D022 TaAl3: theory against experiment

Lattice constant a. Calculations give 3.854 Å with optB88-vdW, 3.83 Å with DFT (PBEsol), 3.796 Å with DFT-LDA, 3.82 Å with r2SCAN0, 3.817 Å with r2SCAN+D3, 3.829 Å with HSE06 hybrid DFT, 3.883 Å with RPBE, 3.833 Å with PBE0, 3.836 Å with r2SCAN meta-GGA, 3.859 Å with DFT (PBE), 3.845 Å with optB86b-vdW, 3.832 Å with r2SCAN-L, 3.823 Å with SCAN and 3.862 Å with rVV10. In the lab it is 5.433 Å (D0_22 type, larger face-centred cell), 3.841 Å, 3.85 Å (TiAl3 type (DO22)) and 3.84 Å (tI8).

Resistivity at 300 K. Calculations give 23.54 μΩ cm with DFT (PBEsol) and 23.42 μΩ cm with r2SCAN meta-GGA. Measurements give 141.9 μΩ cm.

Lattice constant c. Calculations give 8.537 Å with optB86b-vdW, 8.554 Å with BEEF-vdW, 8.44 Å with DFT-LDA, 8.526 Å with HSE06 hybrid DFT, 8.496 Å with revTPSS, 8.504 Å with r2SCAN meta-GGA, 8.502 Å with DFT (PBEsol), 8.526 Å with PBE0, 8.492 Å with AM05, 8.667 Å with BLYP, 8.491 Å with r2SCAN-L, 8.483 Å with HSEsol, 8.533 Å with vdW-DF3-opt2 and 8.415 Å with revPBE+D3. Experiment gives 8.54 Å (tetragonal).

Thermal expansion at 300 K. Calculations give 8.772 10⁻⁶/K with DFT (PBEsol), 13.53 10⁻⁶/K with PET-OMAD-S (machine-learned potential) and 8.5 10⁻⁶/K with r2SCAN meta-GGA. Experiment gives 11.7 10⁻⁶/K.